Calculated properties

formula & symmetry & system & experimental value & functional & remark & result \\
\hline
B2 AlCo & - & - & Debye temperature = 630 K (calorimetric, adiabatic low-temperature calorimetry) & DFT-PBE & - & elastic stiffness constant C$_{44}$ 140.7 GPa; polycrystalline Poisson's ratio ν (Hill average) 0.247; polycrystalline longitudinal sound velocity 7.270 km s⁻¹; v$_t$ (polycrystal) 4.215 km s⁻¹; Debye characteristic temperature from elastic data 615.2 K \\
LiNbO2 & P63/mmc & +0.75% biaxial strain in the (0001) plane & unstrained LiNbO2 (P63/mmc): volume = 9.66 Å³/atom (diffraction) & DFT (LDA) & - & cell volume per atom 9.2 A^3/atom \\
OsAl & Pm-3m & - & - & PET-OMAD-S (machine-learned potential) & - & modulus of rigidity (Hill average) 112.5 GPa; isotropic Young's modulus in the Voigt–Reuss–Hill (VRH) scheme 291.3 GPa; elastic stiffness constant C$_{11}$ 337.2 GPa; elastic stiffness constant C$_{12}$ 186.5 GPa; elastic stiffness constant C$_{44}$ 147.1 GPa; polycrystalline Poisson's ratio ν (Hill average) 0.295 \\
ZrTaC$_2$ & P4/mmm & - & - & DFT-r2SCAN & - & e-ph resistivity at room temperature (I ∥ ab) 22.69 uOhm cm; ρ$_c$ (phonon-limited, 300 K) 17.20 uOhm cm; electron-phonon mass enhancement parameter λ 0.705; electron mean free path (EMFP) at room temperature 5.374 nm \\
Cu3Au-type SnPt$_3$ & - & - & - & PET-OMAD-S (machine-learned potential) & without LO-TO splitting & highest optical phonon frequency at Γ 171 cm-1 \\
SnAuMg & P6$_3$mc & - & - & DFT-PBEsol & - & ρ × λ parallel to the c axis 15.74 10⁻¹⁶ Ω m² \\
Al3P2As & I-4m2 & - & - & PET-MAD-S 1.6 (machine-learned potential) & - & bulk modulus B$_0$ 75 GPa \\
GaBP$_2$ & P-4m2 & at 3 GPa & - & DFT-PBEsol & without LO-TO splitting & highest optical phonon frequency at Γ 691 cm-1 \\
B2 AgMg & Pm-3m & at 15 GPa & - & PBE+D4 & - & density of states N(E) averaged over approximately E$_F$ ± 0.2 eV 0.260 states/eV per atom; average Fermi velocity 13.18 10⁵ m/s; isotropically averaged Drude plasma energy 8.930 eV; ρ × λ (directional average) 8.511 10⁻¹⁶ Ω m² \\
W & Im-3m & -2% biaxial strain in the (001) plane & unstrained W (Im-3m): resistivity = 5.5 μΩ cm (293 K) & DFT-PBEsol & - & intrinsic resistivity at 300 K 4.9 uOhm cm \\
fcc Ir & Fm-3m & - & C44 = 256 GPa (single crystal, 300 K), Poisson's ratio = 0.26 (fcc, 298 K, annealed), longitudinal speed of sound = 5380 m/s (fcc, 293 K), transverse speed of sound = 3.145 km/s (298 K, quasi-isotropic); Ir (Fm-3m): product of resistivity and mean free path = 3.8 10⁻¹⁶ Ω m² (film, 295 K, by Fuchs' model, Fuchs-Sondheimer fit of resistivity against thickness) & AM05 & - & elastic stiffness constant C$_{44}$ 292.3 GPa; isotropically averaged Drude plasma energy 10.83 eV; ρ × λ (directional average) 3.641 10⁻¹⁶ Ω m²; polycrystalline Poisson's ratio ν (Hill average) 0.237; polycrystalline longitudinal sound velocity 5.632 km s⁻¹; v$_t$ (polycrystal) 3.308 km s⁻¹ \\
ordered Hf$_{0.75}$Zr$_{0.25}$N & Pm-3m & - & - & PET-OMAD-S (machine-learned potential) & - & bulk modulus B$_0$ 263 GPa \\
zinc-blende GaAs & - & - & hole mass = 0.5 m_e (298 K) & DFT-PBE & - & harmonic mean of the directional hole effective masses 0.061 m0 \\
NbSiAs & P4/nmm & -2% biaxial strain in the (001) plane & unstrained NbSiAs (P4/nmm): resistivity = 410 μΩ cm (300 K) & DFT-PBEsol & doubtful & intrinsic resistivity at 300 K 30.7 uOhm cm \\
LiNaN$_2$O$_6$ & R-3 & - & - & DFT-PBEsol & - & average electron effective mass 3.01 m0 \\
wurtzite AlSb & P6$_3$mc & - & AlSb (F-43m): highest zone-centre phonon = 319 cm⁻¹ (infrared reststrahlen reflectivity) & PET-OMAD-S (machine-learned potential) & without LO-TO splitting & highest optical phonon frequency at Γ 318 cm-1 \\
CsCl-type AlIr & - & -1% biaxial strain in the (001) plane & - & DFT-PBEsol & doubtful & average Fermi velocity 3.647 10⁵ m/s \\
ZnCsPS$_4$ & I-4 & - & - & DFT-PBE & doubtful: it includes the strain energy of another functional's geometry & ΔH$_f$ -0.60 eV atom⁻¹ \\
IrCuAl2 & P4/mmm & - & - & DFT-PBEsol & - & density of states N(E) averaged over approximately E$_F$ ± 0.2 eV 0.369 states/eV per atom; average Fermi velocity 6.892 10⁵ m/s; modulus of rigidity (Hill average) 45.50 GPa; isotropic Young's modulus in the Voigt–Reuss–Hill (VRH) scheme 126.3 GPa; elastic stiffness constant C$_{11}$ 307.4 GPa; elastic stiffness constant C$_{12}$ 82.44 GPa \\
GaRh & P2$_1$3 & - & - & DFT-PBEsol & - & modulus of rigidity (Hill average) 74.91 GPa; isotropic Young's modulus in the Voigt–Reuss–Hill (VRH) scheme 199.3 GPa; elastic stiffness constant C$_{11}$ 295.0 GPa; elastic stiffness constant C$_{12}$ 146.3 GPa; elastic stiffness constant C$_{44}$ 75.30 GPa; polycrystalline Poisson's ratio ν (Hill average) 0.330 \\
AlCuNi & P3m1 & - & - & SevenNet-0 (machine-learned potential) & without LO-TO splitting & highest optical phonon frequency at Γ 406 cm-1 \\
rock-salt SiC & Fm-3m & - & - & DFT (LDA) & - & density of states N(E) averaged over approximately E$_F$ ± 0.2 eV 0.153 states/eV per atom; average Fermi velocity 5.120 10⁵ m/s \\
NaHg2 & Fd-3m & - & - & DFT (LDA) & without LO-TO splitting & highest optical phonon frequency at Γ 154 cm-1 \\
hcp Os & - & - & a = 2.735, c = 4.319 Å (hcp, 298 K), density = 22.59 g/cm³ (hcp, 298 K) & DFT-PBEsol & - & lattice constant a 2.727 Å; cell parameter along the c axis 4.309 Å; crystal density 22.76 g cm⁻³; mean NN distance 2.668 Å; distance from osmium to the closest atom in its first coordination shell 2.668 Å; longest Os bond length in the first coordination shell 2.727 Å \\
wurtzite GaN & - & -1.5% biaxial strain in the (0001) plane & unstrained GaN (P63mc): band gap = 3.39 eV (bulk) & HSE06@PBE & - & calculated lowest direct band-gap energy E$_{dir}$ 3.285 eV \\
NaCl-type LaSb & - & - & - & DFT-r2SCAN & - & density of states N(E) averaged over approximately E$_F$ ± 0.2 eV 0.071 states/eV per atom \\
hexagonal ReB$_2$ & - & -0.5% uniaxial strain along [0001] & - & DFT-PBE & - & calculated bandgap energy 0.00 eV \\
hexagonal MgB$_2$ & - & - & - & revPBE & - & density of states N(E) averaged over approximately E$_F$ ± 0.4 eV 0.233 states/eV per atom \\
ReP$_2$ & P6$_3$/mmc & - & - & DFT-PBEsol & - & density of states N(E) averaged over approximately E$_F$ ± 0.2 eV 0.450 states/eV per atom \\
ZnBeS$_2$ & P-4m2 & - & - & DFT-PBEsol & without LO-TO splitting & highest optical phonon frequency at Γ 566 cm-1 \\
hcp Mg & P63/mmc & +1.5% biaxial strain in the (0001) plane, other dimensions held & - & EAM (force field) & - & energy relative to the unstrained structure 2.585 meV/atom; ⟨σ$_∥$⟩ (tension positive) 1.144 GPa \\
elpasolite AgCs$_2$SbCl$_6$ & - & +1.2% biaxial strain in the (111) plane & - & CHGNet 0.3.0 (machine-learned potential) & - & energy relative to the unstrained structure 0.555 meV/atom; ⟨σ$_∥$⟩ (tension positive) 0.229 GPa \\